NiPt8 [I4/mmm] was studied in r2SCAN meta-GGA, where its heat of formation equals -0.05 eV per atom.

Sr₇Ag₇CuHg(AsO₄)₈ [Cm] was studied in r²SCANh, where its heat of formation equals -1.70 eV per atom.

Measurements on Mn3N (phase not stated) find a formation enthalpy of -31.2 kcal/mol (298 K). Mn3N [Cmmm] was studied in r2SCAN meta-GGA, where its heat of formation equals -0.37 eV per atom.

Within HSE06 hybrid DFT, KBaSnTaO₆ [F4̄3m] is found to have a heat of formation of -2.51 eV per atom.

Within r2SCAN meta-GGA, Ba₂Ce₄Ru₁₁ [P3̄m1] is found to have a heat of formation of -0.05 eV per atom.

Within r²SCANh, Zn₃Be₈GaTe₁₂ [P1] is found to have a heat of formation of -0.47 eV per atom.

KIn₃Cr₂VCl₁₂ [P1] was studied in r2SCAN meta-GGA, where its heat of formation equals -1.43 eV per atom.

BeB₂O₄ [Cc] was studied in r2SCAN meta-GGA, where its heat of formation equals -2.68 eV per atom.

Ti₂IrO₆ [P4₂/mnm] was studied in r²SCANh, where its heat of formation equals -2.48 eV per atom.

Bi₇Cu₁₁Sb₅S₂₃ [Pm] was studied in r2SCAN meta-GGA, where its heat of formation equals -0.31 eV per atom.

Within r2SCAN meta-GGA, Hf₂GaN [P6₃/mmc] is found to have a heat of formation of -1.22 eV per atom.

Within r2SCAN meta-GGA, Fe₄Ga₂B [I4/mcm] is found to have a heat of formation of -0.15 eV per atom.

SrNdAlGeO6 [P42/m] was studied in r2SCAN meta-GGA, where its heat of formation equals -3.02 eV per atom.

Within r²SCAN+rVV10, La₈CoNi₃ [Pm] is found to have a heat of formation of -0.16 eV per atom.

Within r2SCAN meta-GGA, Cs₃ReO₅ [Cmcm] is found to have a heat of formation of -1.98 eV per atom.

InSeS [P21/c] was studied in r²SCAN+rVV10, where its heat of formation equals -0.52 eV per atom.

Within r2SCAN meta-GGA, TaNb₂Bi [I4/mmm] is found to have a heat of formation of 0.00 eV per atom.

Ca15Sc(BO3)(SeO3)15 [P1] was studied in r²SCANh, where its heat of formation equals -2.10 eV per atom.

LaIr₂Ge₂ [I4/mmm] was studied in r2SCAN meta-GGA, where its heat of formation equals -0.86 eV per atom.

Ti₂Bi₂N [R3̄m] was studied in r²SCAN+rVV10, where its heat of formation equals -0.88 eV per atom.

Within HSE06 hybrid DFT, PbCu₁₂Be₅Ge₆Se₂₄ [C2] is found to have a heat of formation of -0.45 eV per atom.

Within r²SCAN+rVV10, SrY₆ThON₇ [P4/mmm] is found to have a heat of formation of -2.10 eV per atom.

LiScHf2S6 [P-31m] was studied in r2SCAN meta-GGA, where its heat of formation equals -1.88 eV per atom.

When CoPt (P4/mmm) is measured, the formation enthalpy is -25 kJ/mol (thermochemical compilation). CoPt [P4/nmm] was studied in r2SCAN meta-GGA, where its heat of formation equals -0.07 eV per atom.